DFT results

orthorhombic MgZn2O3 [Imm2] by GGA-PBEsol → atomic volume 11.8 Å^3/atom
hexagonal SbSeCl [P6_3mc] by rev-vdW-DF2 → atomic volume 28.3 Å^3/atom
tetragonal Al4SnSb2Te [I-42m] by r²SCAN → ΔHf -0.22 eV atom⁻¹
MgSi2 [R-3m] by LDA (VWN) → D(E) averaged from about 0.2 eV below to about 0.2 eV above EF 0.271 states/eV per atom, average Fermi velocity 8.048 10⁵ m/s
monoclinic Mg2SiGe2 [Cm] by r²SCAN → ΘD (elastic) 285.9 K
BaInGaTe4 [P-42m] by GGA-PBEsol → ΔHf -0.76 eV atom⁻¹
rhombohedral Mg2Cd2HgTe5 [R3m] by LDA → electron effective mass m* 0.05 mₑ
Cu2TlAlS4 [I-4] by SevenNet-l3i5 (machine-learned potential) → G_VRH 22.18 GPa, Young's modulus (Voigt–Reuss–Hill average) 60.07 GPa, elastic stiffness constant C11 87.20 GPa, elastic stiffness constant C12 57.46 GPa, elastic stiffness constant C13 59.98 GPa, elastic stiffness constant C33 89.42 GPa
trigonal cesium hexafluorohafnate (Cs2HfF6) [P-3m1] by mBEEF → atomic volume 20.2 Å^3/atom [experiment: volume = 19.65 Å³/atom (diffraction)]
tetragonal Mg2AuGaSe4 [I-42m], at 8 GPa by MN15 → atomic volume 22.6 Å^3/atom
rhombohedral Nb2Mo3 [R-3m], at 4 GPa by r²SCAN → D(E) averaged from about 0.2 eV below to about 0.2 eV above EF 0.534 states/eV per atom
tetragonal Rh2PtSn [P4/mmm] by PET-OMat-S (machine-learned potential) → atomic volume 15.9 Å^3/atom
rhombohedral NaBiSTe [R3m] by GGA-PBEsol (remark: without LO-TO splitting) → highest optical phonon frequency at Γ 200 cm⁻¹
orthorhombic ordered Ba0.75Ca0.25Te [Cmmm], -2% (001) biaxial strain by GGA-PBEsol (remark: without LO-TO splitting) → highest optical phonon frequency at Γ 159 cm⁻¹
LiCdAs [P63mc] by PET-OMAD-S (machine-learned potential) → bulk modulus B0 48 GPa
trigonal AsSeCl [P3m1], at 1 GPa by LDA (remark: without LO-TO splitting) → highest optical phonon frequency at Γ 284 cm⁻¹
NiCo3Si4 [R3] by PET-OMAD-S (machine-learned potential) → bulk modulus B0 222 GPa
MgGe2O5 [Cmcm] by N12 → atomic volume 10.4 Å^3/atom
rhombohedral CdGa4Sb4Te [R3m] by r²SCAN (remark: without LO-TO splitting) → highest optical phonon frequency at Γ 221 cm⁻¹
cubic AuNi [Pm-3m] by WC → D(E) averaged from about 0.2 eV below to about 0.2 eV above EF 1.342 states/eV per atom, average Fermi velocity 2.589 10⁵ m/s
trigonal ZrSn2SSe5 [P3m1] by DD-r2SCANH → calculated min. direct gap 1.768 eV
monoclinic ordered Cs0.2Na0.8H [C2/m] by PET-MAD-S 1.6 (machine-learned potential) → ΔHf -0.20 eV atom⁻¹
tetragonal ZrPtNiZn [I-4m2] by HSEsol → lowest optical phonon frequency at Γ (imaginary shown as negative) 91.25 cm⁻¹
rhombohedral GST124 (GeSb2Te4) [R3m] by LDA → lowest optical phonon frequency at Γ (imaginary shown as negative) 39.31 cm⁻¹
monoclinic InAl4Sb4P [Cm] by HSE → lowest optical phonon frequency at Γ (imaginary shown as negative) 47.05 cm⁻¹
Ba4Ga4AlSi3 [I-42m] by vdW-DF2 (remark: doubtful: it includes the strain energy of another functional's geometry) → energy relative to the composition-weighted average of BaGaAl and BaGaSi in their P4/nmm forms 11.10 meV/atom
cubic potassium tantalate, strained +1.2% in shear between [110] and [001] by AM05 → strain energy 0.563 meV/atom, shearing stress 1.209 GPa
hexagonal TiHf4AlC2 [P-6m2] by GGA-PBEsol (remark: without LO-TO splitting) → highest optical phonon frequency at Γ 595 cm⁻¹
monoclinic PNO [Cc], +3% (001) biaxial strain by GGA-PBEsol → atomic volume 13.3 Å^3/atom
tetragonal B2PAs [I-42d] by PET-OMat-S+D3(BJ) (machine-learned potential) → ΔHf -0.24 eV atom⁻¹
orthorhombic ordered Sn0.6Si0.4 [Imm2], uniaxial [010] strain of +1%, laterally clamped by r2SCAN+D3(BJ) → D(E) averaged from about 0.2 eV below to about 0.2 eV above EF 0.037 states/eV per atom
CoAl7 [P2/m] by r²SCAN → electron-phonon coupling strength λ 0.462, mean free path of electrons at room temperature 9.533 nm